Simulation summary

Crystal  Symmetry  Case  Method  Remark  Result  expt.
reaction MoH* + H* → Mo* + H2* on Mo/N-terminated β-Mo2N(001)  -  -  harmonic transition-state theory on rev-vdW-DF2  this method missed its lab check on barriers; only an estimate, as no saddle converged  log10 of the forward rate coefficient in s⁻¹ per surface site at 200 °C, for unit coverages of the reactants 1.9; log10 of the forward rate coefficient in s⁻¹ per surface site at 300 °C, for unit coverages of the reactants 3.9; log10 of the forward rate coefficient in s⁻¹ per surface site at 400 °C, for unit coverages of the reactants 5.2; log₁₀(k_−1/s⁻¹), reverse step, per site with θ = 1 for each reacting adsorbate, T = 300 °C 9.2  -
amorphous In-Ga-Zn oxide (In:Ga:Zn = 1:2:1)  -  O atom (neighbours Ga at 1.87 Å (which has 5 O), Zn at 1.92 Å (4 O), In at 2.04 Å (5 O); 2.71 Å from the defect) at an O vacancy (charge 0; the missing O was bonded to 1 In and 2 Ga; nearest metals In at 1.6 Å, Ga at 1.7 Å, Ga at 2.1 Å, Ga at 3.5 Å and Ga at 3.7 Å)  r2SCAN  not checked against measurements; a learned potential made the glass; with the core hole its sign may differ  O 1s binding energy shift without final-state effects, relative to the O average in the defect-free film -0.66 eV; initial-state O 1s core-level shift (CLS) from the same atom's binding energy in the pristine structure -1.07 eV  -
gaseous ZrHCl2  -  name: dichlorohydridozirconium  ωB97M-V//ωB97X-D3(BJ)  not checked against measurements; a ground state's spin is unsure  adiabatic electron affinity EA_ad 1.30 eV; anion vertical electron detachment energy (VEDE) 1.46 eV  -
aqueous [Au(C6H5N3)(H2O)3]³⁺  -  square planar, singlet, ligand bound by 1 ring N, protonated at ring N; ligand, in any protonation state: benzotriazole  ωB97M-V/SMD//B3LYP-D4 with 12 explicit outer waters  -  total intrinsic atomic orbital (IAO) charge on the outer waters 0.96 e  -
N vacancy near the interface of Si3N4 on polar Al0.25Ga0.75N surfaces  -  1.2 Å into the amorphous Si3N4 from interface 1, the metal face, (0001), of Al0.25Ga0.75N against Si3N4, total charge +2, reaction: H in the N vacancy → the vacancy + H on a nearby anion  HISS + transition-state theory with a kT/h prefactor  one path at one site in one model; a higher saddle may be missing; more than one step, with one saddle converged; the products have a lower arrangement; not checked against measurements  common logarithm of the zero-point-corrected back-reaction rate in s⁻¹ at 125 °C -17.4; common logarithm of the zero-point-corrected back-reaction rate in s⁻¹ at 400 °C -4.8  -
zinc blende BP  -  Mo_{B} defect, defect charge +1, spin moment 2 μB, concentration 1·10²⁰ cm⁻³, neglecting scattering by free electrons and holes  r2SCAN + T-matrix and Boltzmann transport  this method missed its lab check on dopants that give free carriers; leaves out scattering by the defect's spin or reorientation  κL at 200 K 183 W/m·K; κL at 400 K 102 W/m·K; κL at 600 K 77.3 W/m·K  -
low quartz (SiO2)  -  V_{O} defect, μ_tot(q = 0) = 0 μB, μ_tot(q = -1) = 1 μB  r2SCAN  the same atoms are lower as another defect; one charge would lose its carrier to a band; from an extrapolated curve; such values missed their lab check  reorganisation energy λ for q = -1, starting at the q = 0 equilibrium geometry 1.72 eV; Huang-Rhys parameter for charge state -1, from the relaxed geometry of charge state 0 52  -
W2N  I41/amd  Cl randomly substituted for N, 3.1 defects per 100 lattice sites, i.e. 9% of the N sublattice, static lattice, directionally averaged  r2SCAN + Kubo-Greenwood on PBEsol geometries  not checked against measurements; a cell changed shape, which a film might not allow  residual electrical resistivity 92.6 micro-ohm cm; ρ_res/c (c = defect concentration) 30 μΩ cm per % of sites  -
gas-phase electron-impact dissociative ionization e + VO2Br → VO2⁺ + Br + 2e  -  -  r2SCAN-D4//ωB97X-D3(BJ)  not checked against measurements  thermodynamic threshold (T = 0 K) 12.42 eV  -
reactant complex of the gas-phase ligand exchange Ir(C2H4)2Cp + AlCl3 → Ir(C2H4)2Cl + AlCpCl2  -  in the singlet electronic state  PBE0-D3(BJ)//ωB97X-D3(BJ)  not checked against measurements  H − H(separated reactants) at 298 K -130.3 kJ/mol  -
BN  F-43m  interstitial N, charge +1, spin 1, about D2d symmetry, nucleus: B with 4 N at 1.55 to 1.59 Å, 2.87 Å from the atom with the most spin, mean of 8 alike  r2SCAN on HSE06 geometries  in a test radical the isotropic part was over 25% off the all-electron value  ¹¹B isotropic HFCC 0.05 MHz; ¹¹B anisotropic hyperfine constant b (A∥ = a + 2b) 0.74 MHz  -
a bilayer of MoSSe (S-Mo-Se from the bottom) on MoSe2 in AbA BcB stacking  -  sites lettered from the bottom, anions in capitals, strained to a common lattice  optB86b-vdW  not checked against measurements; sensitive to the choice of valence shells  van der Waals gap (distance between facing atomic planes) 3.053 Å  -
single gas-phase pair of neutral S and Hf atoms  -  lowest state found, referenced to the free atoms  scalar-relativistic ωB97M-V  not checked against measurements; lacks spin-orbit coupling, which matters here  pair potential V(r) at r = 0.9 Å 197.1 eV; pair potential V(r) at r = 1 Å 123.9 eV; pair potential V(r) at r = 1.1 Å 78.41 eV; pair potential V(r) at r = 1.2 Å 50.72 eV; pair potential V(r) at r = 1.3 Å 32.29 eV; pair potential V(r) at r = 1.4 Å 18.94 eV  -
interstitial Mo in amorphous HfAl2O5  -  charge state +3, EF at midgap, averaged over the lowest-energy site of each cell  r2SCAN+rVV10 on r2SCAN geometries  not checked against measurements; a learned potential made the glass; the glass settled further in some cells  solution energy relative to bulk Mo 1.81 eV; solution energy relative to an isolated Mo atom -4.18 eV  -
gas-phase electron-impact dissociative ionization e + ScCl2(SH) → ScCl(SH)⁺ + Cl + 2e  -  -  r2SCAN-D4//ωB97X-D3(BJ)  not checked against measurements  thermodynamic threshold (T = 0 K) 12.00 eV  -
Si44N62H26 supercell representing amorphous SiN:H with 20 at% H  -  reaction Si-H + CH3OH → Si-OCH3 + H2 of one molecule with one Si-H bond, for one reaction site picked to give a low-energy product, where H bonded to 1 Si is displaced from Si bonded to 1 H and 3 N, breaking a 1.49 Å bond  PBE0-D3(BJ) on r2SCAN+rVV10 geometries  the same calculation in r2SCAN+rVV10 missed its lab check on reaction energies; the glass is a bond-switching model  energy of reaction (referenced to the free gas and pristine glass, with the byproduct desorbed to the gas phase, negative when favorable) -1.44 eV  -
clean (110) surface of RuAl  -  surface Ru atom (bonded to 2 H, 6 Al and 4 Ru; 0.1 Å above the adsorbate-free surface's top heavy atom) beside intact adsorbed H2, coverage 1.00 × 10¹⁴ cm⁻²  PBEsol ΔSCF on r2SCAN+rVV10 geometries  its lab check passed, but had no case like this; partly dissociated, with a bond stretched by over 18%  EB(Ru 3d5/2) − EB(substrate Ru 3d5/2) 0.31 eV  -
zinc blende GaP  F-43m  H_{P} defect, uncharged defect, hydrogen relaxed away from the ideal site, effectively an interstitial with an adjacent vacancy  r2SCAN  -  hydrogen–gallium separation (2 closest Ga atoms neighbouring H or its initial position) 1.84 Å; H–Ga stretching force constant for the 2 nearest Ga atoms among the neighbors of H and of its initial site 0.3 eV/Å²; d(H–Ga) for the 3rd–4th closest Ga atoms among the neighbours of H and of its original site 3.03 Å; stretching constant k(H–Ga) for the 3rd–4th nearest Ga among atoms neighboring H or its starting site 0.2 eV/Å²  -
gaseous diethyl ether (Et2O)  -  C atom (bonded to 3 H and C; one of 2 alike), free molecule  r2SCAN+rVV10  -  C–H bond length 1.09 Å; C–C bond length 1.51 Å  -
zb-Al0.67Sc0.33N:Zn,Ti with Zn on 4.17% and Ti on 4.17% of cation sites  -  0 GPa, Al28Sc16Ti2Zn2N48 quasirandom supercell, single configuration  r2SCAN  not checked against measurements  total energy relative to the wurtzite structure 107.2 meV per formula unit  -
fluorinated m-HfO2(-111) with 18.3 F/nm²  -  reaction Hf(NMe2)2* + F* + HNMe2(g) → Hf(NMe2)3* + HF(g) at a top Hf atom (originally bonded to already come out onto the surface, 6.3 Å from its site, and has 6 F), on a reconstructed surface, cell area 1.31 nm²  HSE06-D3(BJ)//r2SCAN+rVV10  not checked against measurements; the surface has many rebuilt forms, and lower ones may exist; the surface is metastable, as it has a lower form  reaction energy of the ligand's uptake 0.96 eV  -
W(110) (clean surface)  -  reaction Ru(tmm)(CO)3 → C7H5O3Ru* + H* (by C-H scission; Ru(tmm)(CO)3 = tricarbonyl(trimethylenemethane)ruthenium) at a full inhibitor layer of butanal (bound by butanal → C4H7O* + ½ H2; 4.0 per nm²), less one molecule per cell,, lateral cell area: 1.48 nm²  optB88-vdW//r2SCAN+rVV10  not checked against measurements; the inhibitors move aside, over an unknown barrier; the top may be a constrained point on the way into the layer  apparent barrier (transition state vs. separated reactants) 0.44 eV; shift of the transition-state energy by the inhibitor, inhibited less uninhibited surface, each at its best site 5.02 eV  -
CO adsorbed on hydroxylated monoclinic HfO2(-111) with 2.3 × 10¹⁴ terminal and 2.3 × 10¹⁴ bridging OH per cm²  -  adsorbed without dissociation, 0.76/nm²  RPA@PBEsol//r2SCAN+rVV10  not checked against measurements  adsorption energy (negative if bound) -0.44 eV  -
Au3In2  P-3m1  -  r2SCAN  the lattice has imaginary phonons at 295 K in one or more functionals  unit cell dimension a 4.629 Å; lattice parameter c 5.714 Å  a = 4.537, c = 5.659 Å (X-ray diffraction)
second intermediate in the aqueous cleavage of the Si-N bond of Si(OSiH3)2(NH2)-NHSiH3 (a cluster model of silicon oxynitride) by OH⁻  -  3 further explicit waters, etchant at 1 mol/L, associative path; at this point: adduct  B3LYP-D4/C-PCM  -  r(Si–N_leaving) 2.129 Å  -
amorphous MoO3 with 4.1 OH per nm² (a model of molybdenum's native oxide)  -  reaction [C2H5O]* + Hf(NMe2)4 → NMe2* + [C2H5O]Hf(NMe2)3 (Hf(NMe2)4 = tetrakis(dimethylamido)hafnium) at a full inhibitor layer of ethanol (bound by EtOH + OH* → C2H5O* + H2O; 3.4 per nm²), 1.46 nm² cell  optB88-vdW//r2SCAN+rVV10  not checked against measurements; from a constrained structure, not a true saddle; its electronic state is in doubt; one patch of a glass that a learned potential made  barrier height measured from the adsorbed state 0.16 eV  -
SiC  P63mc  Si-site V impurity at the basal 30° Shockley partial dislocation with C core, 4H polytype, Burgers vector 1/3⟨1-100⟩, line along ⟨11-20⟩, glide plane (0001), core structure: glide set, with its core atoms paired along the line, one defect per 12.3 Å of line  HSE06 on r2SCAN geometries  the same calculation in r2SCAN missed its lab check in Si  defect–dislocation binding energy at EF = EV + 0.46 eV, positive for attraction 0.40 eV; defect–dislocation binding energy at EF = EV + 2.39 eV, positive for attraction 0.55 eV  -
CH3CH2CHC on the (111) surface of platinum  -  -  optB88-vdW//rev-vdW-DF2  the same calculation in rev-vdW-DF2 missed its lab check  formation energy relative to CH4(g) and H2(g) 2.53 eV  -
P21/c ZrO2 doped with 6.25% Si on cation sites, the dopants filling adjacent cation planes in turn perpendicular to the b axis of the polar phase  -  Zr30Si2O64 supercell, cell shape and volume relaxed to zero stress  r2SCAN+rVV10  the monoclinic phase is strongly distorted  Bader charge of Si (average) 3.29 e; Bader charge of Zr (average) 2.68 e; Bader charge of O (average) -1.36 e  -
3R-MoS2  R3m  Nb_{Mo} defect  HSE06 + a hydrogenic model with r2SCAN's band mass  less sure for a partly filled d or f shell; this method missed its lab check  ε(0/-) − Ev 0.08 eV; Ec − ε(0/-) 1.25 eV  -
wurtzite Al0.67Sc0.33N(0001) film sandwiched between two Pt(111) electrodes under short-circuit boundary conditions  -  8 cation planes thick, ordered alloy with zigzag chains of the rarer cation, fcc Pt strained to fit the film, single domain, with 1 N added for each outermost cation at its top interface  LDA on r2SCAN+rVV10 geometries  not checked against measurements; an interface reacted  change in mean electron barrier of both interfaces on polarization reversal (Pup − P_down) -0.38 eV; energy of the up-polarized state relative to the down-polarized state -1.50 J/m^2  -
Cu(111) (clean surface)  -  reaction [C4H6O2]H* + RuO4 → [C4H6O2]ORuO2(OH)* at a full inhibitor layer of butanoic acid (bound by nPrCOOH → C4H7O2* + ½ H2; 6.1 per nm²), lateral cell area: 1.48 nm²  optB88-vdW//r2SCAN+rVV10  not checked against measurements  energy change of reaction from isolated reactants to adsorbed products -1.32 eV  -